BiSbI6, sheet, uniaxially strained by -1% along a shortest lattice vector | HSE06 hybrid DFT | computed VBM–CBM gap 2.92 eV
orthorhombic SrSnO3 (Imma) | HSE06@PBE | computed VBM–CBM gap 2.97 eV [measured: SrSnO3 (Pnma): band gap = 4.16 eV]
half-Heusler TiPtGe (F-43m) | GW (G0W0@PBE) | computed VBM–CBM gap 1.23 eV
trigonal InGaAsSb (P3m1) | B3LYP | computed VBM–CBM gap 0.53 eV
monoclinic LiCuO2 (C2/m) | GW (G0W0@LDA) | computed VBM–CBM gap 1.68 eV
rhombohedral ScAlO3 (R32) | optB86b-vdW | computed VBM–CBM gap 4.36 eV
rhombohedral EuCO3 (R3m) | HSE06 hybrid DFT | computed VBM–CBM gap 2.72 eV
rock-salt NaH, (001) plane strained biaxially by +2% | GW (G0W0@PBEsol) | computed VBM–CBM gap 5.86 eV
cubic CdS (F-43m) | HSE06@PBE | computed VBM–CBM gap 2.02 eV [measured: band gap = 2.42 eV (sphalerite, 298 K)]
tetragonal ZrO2 | GGA-PBE | computed VBM–CBM gap 4.12 eV [measured: band gap = 5.8 eV (tetragonal)]
WHfS2Te2 (P-6m2) | PBE+D3(BJ) | computed VBM–CBM gap 0.00 eV
Ba2HgO3 (C2/c) | PBE0@PBE | computed VBM–CBM gap 3.34 eV
MnCoB2 (Pmn21), +0.8% uniaxial strain along [100] | GGA-PBE | computed VBM–CBM gap 0.00 eV
willemite-II Si3N4, (001) plane strained biaxially by -0.5% | PBE+D3 | computed VBM–CBM gap 4.10 eV [measured: unstrained Si3N4 (amorphous): band gap = 5.0 eV (298 K)]
cubic BaZrO3 (Pm-3m) | B3LYP | computed VBM–CBM gap 4.95 eV [measured: band gap = 5.0 eV (perovskite, powder, optical spectroscopy)]
zinc-blende AlAs (F-43m), (001) plane strained biaxially by +1% | HSE06@PBE | computed VBM–CBM gap 2.03 eV [measured: unstrained AlAs (F-43m): band gap = 2.2 eV (0 K)]
Na2BaMgPNO8 (P3), +3.6% uniaxial strain along [11-20], other dimensions held | GGA-PBE | computed VBM–CBM gap 4.11 eV
rhombohedral K4PtPd (R-3m) | PBEsol0 | computed VBM–CBM gap 1.58 eV
rhombohedral Bi2FeAlO6 (R3) | HSE06 hybrid DFT | computed VBM–CBM gap 3.14 eV
trigonal InGaAl2N4 (P3m1) | HSE06 hybrid DFT | computed VBM–CBM gap 2.55 eV
monoclinic Y2HfTiO7 (Cm), (100) plane strained biaxially by +1% | PW91 | computed VBM–CBM gap 4.25 eV
monoclinic SnPbGeSiO8 (P2) | HSEsol | computed VBM–CBM gap 2.54 eV
CaMn2As2 (P-3m1), +2% biaxial strain in the (0001) plane, other dimensions held | rSCAN | computed VBM–CBM gap 0.37 eV
CPH6F, sheet | HSE06@PBE | computed VBM–CBM gap 5.55 eV